Computed values

Formula	Symmetry	System	experiment	Theory	Result
Al2VO5	Cmcm	-	-	HSE06	calculated electronic band gap 2.22 eV
TlSe-type In$_{0.5}$Ga$_{0.5}$Te(110) surface	-	-	-	r2SCAN	VBM depth below vacuum 4.43 eV
rock-salt sodium hydride	-	-	-	the RPA on a second structure type (on r2SCAN's orbitals)	RPA relative energy of the zinc-blende phase 63 meV atom⁻¹; magnitude of the RPA total-energy difference relative to the zincblende (B3) phase 63 meV atom⁻¹
KCrF$_6$	No. 148	-	-	r2SCAN+U	crystal density 3.10 g/cm³; formation energy with respect to competing phases -43 meV atom⁻¹
ScNi$_4$Ag	No. 216	-	-	r2SCAN	total magnetic moment per atom 0.21 μ_B/atom
orthorhombic perovskite bismuth indate	No. 33	-	-	r2SCAN+rVV10	crystal density 8.87 g/cm³; formation energy with respect to competing phases 20 meV atom⁻¹; cohesive energy 4.36 eV/atom
Ba$_3$SrMg$_2$Si$_4$O$_{14}$	No. 8	-	-	diffusion Monte Carlo on cohesion (with LDA's fixed nodes)	cohesive energy E$_{coh}$ from diffusion quantum Monte Carlo 6.09 eV/atom
Magnéli phase tetravanadium heptoxide	-	-	-	r2SCAN	bulk modulus 215 GPa
W7Cr	Im-3m	-	-	r2SCAN	shear modulus 155 GPa; Young's modulus E 397 GPa
La2Mn3Cu9Sb7	P-6	-	-	PBEsol+DMFT at 600 K with a fixed double counting, paramagnetic	E$_g$ (DMFT, paramagnetic) 0.0 eV; maximum DMFT instantaneous local moment √⟨m_z²⟩ 3.89 μB; largest long-lived local moment of the paramagnet along a single axis from dynamical mean-field theory 3.81 μB
Ti3NbAl2C2	P3m1	-	-	r2SCAN	total magnetic moment per atom 0.00 μ_B/atom
rock-salt manganese selenide(100) surface	-	-	-	r2SCAN	γ$_{surf}$ 0.36 J m-2
KScSiO$_4$	No. 62	-	-	r2SCAN	heat of formation -3.09 eV/atom
RbNaS(001) surface	No. 129	-	-	r2SCAN	VBM depth below vacuum 2.92 eV
Ti$_4$ZnGa$_5$	No. 83	-	-	linear response in r2SCAN	electron-phonon coupling constant λ (r2SCAN) 0.26
YCo$_3$GeB(10$\bar{1}$2) surface	No. 191	-	-	r2SCAN	work function Φ 4.30 eV
Fe15Ir	Pm-3m	-	-	r2SCAN	heat of formation -0.05 eV/atom
CaZn	Cmcm	-	-	r2SCAN	cell volume per atom 26.1 Å³/atom
CrMnB2	Amm2	-	-	r2SCAN	total magnetic moment per atom 0.00 μ_B/atom
L12 FePd$_3$	-	double counting: fixed, kelvin: 600	-	r2SCAN+DMFT at 600 K with a fixed double counting	minimum of the magnetic-ion character at the VBM and at the CBM (DMFT, 0 if gapless or if the gap is set by a wide band) 0.00 %
La$_3$V$_2$N$_6$	No. 139	-	-	r2SCAN	crystal density 6.58 g/cm³; formation energy with respect to competing phases -140 meV atom⁻¹; cohesive energy 6.07 eV/atom; total density of states (TDOS) at E$_F$ 0.25 per eV per atom
Mn$_3$Rh	No. 63	-	-	r2SCAN	shear modulus 62 GPa; Young's modulus E 158 GPa
α-Al2O3	R-3c	-	band gap 8.8 eV	evGW0 from r2SCAN	E$_g$^dir (evGW₀) 9.97 eV
V$_2$Ru$_3$In	No. 123	-	-	r2SCAN	bulk modulus 210 GPa